ordered Cd0.5Zn0.5S (#186) (-2% isotropic strain within the (10-10) plane) was studied in PBE0@PBE, where its calculated band gap equals 3.18 eV.

ordered InSe0.5S0.5 (#164) (-3% isotropic strain within the (0001) plane) was studied in HSE, where its calculated band gap equals 1.76 eV.

ordered Ba1.5Sr0.5OI2 (#8) (under uniaxial strain of -1.2% in the [010] direction) was studied in HSE06@PBE, where its calculated band gap equals 4.37 eV.

SnBi2MgO6 (#8) (at p = 7.5 GPa) was studied in optB86b-vdW, where its calculated band gap equals 2.60 eV.

Within vdW-DF-C09, PbZrBa2O6 (#123) (remark: doubtful: the gap is so narrow that the bands may be crossed or inverted) is found to have a calculated band gap of 0.11 eV.

Within GGA-PBE, δ′-NbN (#194) (under uniaxial strain of +1% in the [0001] direction) is found to have a calculated band gap of 0.00 eV. Experiment gives unstrained NbN (Fm-3m) a band gap of 0 eV (a metal, no gap).

Within GGA-PBEsol, NaLaTi2O6 (P4/mmm) (-0.8% uniaxial strain along [110]) is found to have a calculated band gap of 1.94 eV.

Within DFT-LDA, BiSb3Te6 (#160) (+1.5% biaxial (0001) strain at constant perpendicular cell length) is found to have a calculated band gap of 0.00 eV. Experiment gives unstrained BiSb3Te6 (alloy, R-3m) a band gap of 0.17 eV (FTIR absorption edge).

Within RPBE, ordered Mg0.5Zn0.5O (#8) (Cm chemical order, 56% hetero-pairs) is found to have a calculated band gap of 2.04 eV. Experimentally, Mg0.5Zn0.5O (alloy) has a band gap of 4.5 eV (film).

Ta2O5 (#65) was studied in LAK, where its calculated band gap equals 2.89 eV. Measurements on Ta2O5 (phase not stated) find a band gap of 4.2 eV (300 K).

cubic CsPbF3 (Pm-3m) was studied in HSE, where its calculated band gap equals 4.00 eV.

Within PBE0+D3(BJ)-ATM, AlGaV2Se8 (C2) (+1.5% biaxial strain in the (001) plane, other dimensions held) is found to have a calculated band gap of 1.62 eV.

Within PBE0@PBE, SrHfO3 (Pnma) is found to have a calculated band gap of 6.79 eV. When SrHfO3 (Pnma) is measured, the band gap is 6.1 eV (film, spectroscopic ellipsometry).

TiWO4 (#14) was studied in LAK, where its calculated band gap equals 0.00 eV.

L21 Ru2AlTi was studied in GGA-PBEsol, where its calculated band gap equals 0.00 eV.

NaCl (at the lattice parameters of NaBr) was studied in GW (G0W0@LDA), where its calculated band gap equals 7.48 eV. Experimentally, unstrained NaCl (phase not stated) has a band gap of 8.5 eV (approximate, exciton absorption not clearly separated, optical absorption).

Within DFT-LDA, MnCl2 (C2/m) (-3% biaxial strain in the (001) plane, other dimensions held) is found to have a calculated band gap of 1.35 eV.

Zn4GeBr4 (#215) was studied in GGA-PBE, where its calculated band gap equals 0.00 eV.

Pb2HfTiO6 (Pmm2) was studied in GGA-PBE, where its calculated band gap equals 2.32 eV.

Within HSE06@PBE, ZrSiO4 (#18) (at the lattice parameters of GeSiO4) is found to have a calculated band gap of 5.18 eV. Measurements on unstrained ZrSiO4 (phase not stated) find a band gap of 6.5 eV.

Within DFT-LDA, galena (PbS) (Fm-3m) (remark: doubtful: the gap is so narrow that the bands may be crossed or inverted) is found to have a calculated band gap of 0.04 eV. In the lab, it shows a band gap of 0.42 eV (300 K).

ordered Sn0.5Ge0.5Te (#166) was studied in GGA-PBE, where its calculated band gap equals 0.27 eV.

Within PBEsol+D3, ordered CaMg0.5Hg0.5NI (#35) is found to have a calculated band gap of 0.76 eV.

Within GW (G0W0@PBE), ZrHf2S6 (#148) (-1% isotropic strain within the (0001) plane) is found to have a calculated band gap of 1.48 eV.

In5P2As2Sb (R3m) was studied in HSE, where its calculated band gap equals 0.00 eV.

Within GW (G0W0@PBE), strontiofluorite (SrF2) (+2.4% biaxial (110) strain at constant perpendicular cell length) is found to have a calculated band gap of 9.96 eV.

rhombohedral SbI3 (+0.5% isotropic strain within the (0001) plane) was studied in HSE06@PBE, where its calculated band gap equals 2.57 eV. When unstrained SbI3 (R-3) is measured, the band gap is 2.1 eV (single crystal, 295 K, optical absorption).

h-ScN (P63/mmc) was studied in GW (G0W0@PBE), where its calculated band gap equals 1.42 eV. When ScN (rock salt, Fm-3m) is measured, the band gap is 1.2 eV (ARPES).

ordered SnS1.5Te0.5 (#156) was studied in PBE+D3(BJ), where its calculated band gap equals 0.00 eV.

ordered Ge0.5Si0.5O2 (#113) was studied in HSE06@PBE, where its calculated band gap equals 4.82 eV.

Within r²SCAN, ordered Sc0.75Al0.25N (#12) is found to have a calculated band gap of 0.67 eV.

ordered Mg0.5Zn0.5Bi2O6 (#6) was studied in HSE03, where its calculated band gap equals 0.79 eV.